Computed values

Formula	Space group	System	Method	Remark	Result	experiment
KVCl6	F-43m	+1% uniaxial strain along [111]	RS-DDH	-	calculated smallest direct gap 2.787 eV	-
tetragonal GeO₂	-	-	B3PW91	-	calculated smallest direct gap 3.473 eV	band gap 4.68 eV (rutile)
Al2Se3S2	Cm	+1% uniaxial strain along [010]	HSE06 hybrid DFT	-	lattice constant a 10.40 Å; lattice constant b 6.287 Å; lattice constant c 7.322 Å; density 3.454 g/cm³; mean distance to the nearest neighbour 2.333 Å; shortest distance from Se to its first shell of neighbours 2.448 Å	-
Al₂B₄As₃PSb₂	#8	under uniaxial strain of +1.5% in the [010] direction	HSE06 hybrid DFT	-	lattice constant a 19.28 Å; lattice constant b 3.723 Å; lattice constant c 6.331 Å; density 4.608 g/cm³; mean distance to the nearest neighbour 2.170 Å; shortest distance from Sb to its first shell of neighbours 2.246 Å	-
WO₃	#113	+1.5% (110) biaxial strain	r2SCAN meta-GGA	doubtful	electron effective mass 0.36 m_e	unstrained WO3 (P21/c): electron mass 0.9 m_e (298 K, approximate value)
BiMoN₃	#40	under uniaxial strain of +2% in the [100] direction	HSE06 hybrid DFT	-	calculated band gap 1.4 eV	-
distorted 1T-NbTe₂	-	-	r2SCAN+D3(BJ)	-	volume 26 Å³/atom	volume 26.20 Å³/atom (diffraction)
MgFe₂B₂	#139	-	PBEsol+SOC	-	density of states within about 0.4 eV of the Fermi level 0.508 states/eV per atom; largest spin moment on one atom 1.331 μB; largest orbital moment on one atom, in size 0.042 μB	-
HfSnS₂Te₂	#164	+2% (0001) biaxial strain	HSE06+D3(BJ)	-	density of states within about 0.2 eV of the Fermi level 0.118 states/eV per atom	-
C₂Cl₆Zn	#14	pressure: 2 GPa	HSE06+D3	-	calculated smallest direct gap 4.833 eV	-
Ag₂HgSnSe₃Te	#8	-	HSE06 hybrid DFT	-	volume 30 Å³/atom	-
CuGeF₄	#15	-	DFT (PBEsol)	-	magnetic moment 0.2 μB/atom	-
UFe₄Al	#216	-	PBEsol+SOC	doubtful	density of states within about 0.2 eV of the Fermi level 1.702 states/eV per atom; largest spin moment on one atom 1.415 μB; largest orbital moment on one atom, in size 0.711 μB	-
Ta₂WVS₈	#44	-	r2SCAN+D3(BJ)	-	longest distance from W to its first shell of neighbours 2.413 Å	-
Sc₆S₂OSe₆	#44	-3.6% (001) biaxial strain, out-of-plane dimension fixed	HSE06 hybrid DFT	-	mean distance to the nearest neighbour 2.343 Å; shortest distance from Sc to its first shell of neighbours 1.856 Å; longest distance from Sc to its first shell of neighbours 2.585 Å	-
Ni₃AuCu₂Sn₂	#38	under uniaxial strain of +2% in the [001] direction	r2SCAN meta-GGA	-	calculated band gap 0.0 eV	-
GeBi₂S₂Te₂	#25	-	PET-OMat-S (machine-learned potential)	without LO-TO splitting	highest zone-center phonon 316 cm-1	-
GaAlSe₃	#36	under uniaxial strain of +2% in the [001] direction	PET-OMat-S+D3(BJ) (machine-learned potential)	-	volume 24 Å³/atom	-
C₄H₁₂F₄O₂Se₂Sn₂	#2	under uniaxial strain of +2.4% in the [100] direction	r2SCAN+D3(BJ)-ATM	-	hole mass (harmonic mean over directions) 2.275 m_e	-
In₄Ga₃AlAs₈	#115	under uniaxial strain of -1.5% in the [110] direction	MACE-MPA-0 (machine-learned potential)	-	volume 27 Å³/atom	-
Pd₆Si	#123	pressure: 6 GPa	r2SCAN meta-GGA	-	volume 15 Å³/atom	-
CrOF₂	#123	-	MS0	not the ground state	formation energy -2.4 eV/atom	-
MnFePtCo	Imm2	-3.6% uniaxial strain along [100]	DFT (PBEsol)	-	volume 12 Å³/atom	-
Ag₇Cu	#166	-	DFT (PBEsol)	-	volume 16 Å³/atom	-
Co₄PdNi	#8	-	r2SCAN meta-GGA	doubtful: it includes the strain energy of another functional's geometry	formation energy 0.0 eV/atom	-
BaCrF₆	#225	in the SrCrF₆ lattice	r2SCAN meta-GGA	-	magnetic moment 0.2 μB/atom	-
Cs₄Cu₂PBi	#38	-	DD-RSH-CAM	-	calculated band gap 1.8 eV	-
GaAl5P5As	P3m1	-3.6% biaxial strain in the (0001) plane	r2SCAN meta-GGA	-	hole mass (harmonic mean over directions) 0.388 m_e; energy relative to the unstrained cell 35.84 meV/atom; mean in-plane stress, positive in tension -7.984 GPa	-
Ru₅Pd₂Si₂Ge₂	#156	in the Ru₅Ni₂Si₂Ge₂ lattice	DFT (PBEsol)	-	mean distance to the nearest neighbour 2.443 Å; mean distance from the Pd site to its first shell of neighbours 2.691 Å	-
Sr₂Al₃GaSe₈	#6	-	MACE-MPA-0 (machine-learned potential)	-	shear modulus (Hill average) 19.60 GPa; Young's modulus (Hill average) 49.01 GPa; Poisson's ratio (Hill average) 0.250; longitudinal speed of sound in a polycrystal 3.784 km/s; transverse speed of sound in a polycrystal 2.183 km/s; elastic Debye temperature 238.7 K	-
La₇YO₁₂	#6	-	DFT (PBEsol)	-	onset of strong absorption (10 per μm) 4.073 eV; reflectance at 589 nm 16.96 %; refractive index at 589 nm 2.401; extinction coefficient at 589 nm 0.000; refractive index at 193 nm 2.418; extinction coefficient at 193 nm 1.208	-
Ni4CoCu3O8	R-3m	-	DFT (PBEsol)	-	density 6.320 g/cm³; mean distance to the nearest neighbour 1.804 Å; lattice constant a 5.768 Å; lattice constant c 16.75 Å; mean distance from the Ni site to its 2 nearest neighbours 1.759 Å	-